DFT results

Within r²SCAN+D3(BJ), 4H-GaSe is found to have a volume of 24.5 Å³/atom. In the lab, it shows a volume of 24.41 Å³/atom (diffraction). TiNb11 (#65) ([100] axis strained uniaxially by -1%) was studied in r²SCAN, where its lattice constant a equals 4.620 Å, its lattice constant b equals 14.09 Å, its lattice constant c equals 6.604 Å, its density equals 8.262 g/cm³, its mean distance to the nearest neighbour equals 2.837 Å and its longest distance from Nb to its first shell of neighbours equals 2.901 Å. tetragonal CsAuBr3 perovskite (I4/mmm) (-0.8% biaxial strain in the (001) plane) was studied in MACE-MPA-0+D3(BJ) (machine-learned potential), where its energy relative to the unstrained cell equals 0.537 meV/atom and its mean in-plane stress, positive in tension equals -0.328 GPa. C2N2S3 (Pnma) (at 2 GPa) was studied in GW (G₀W₀@PBEsol), where its theoretical band gap equals 4.36 eV.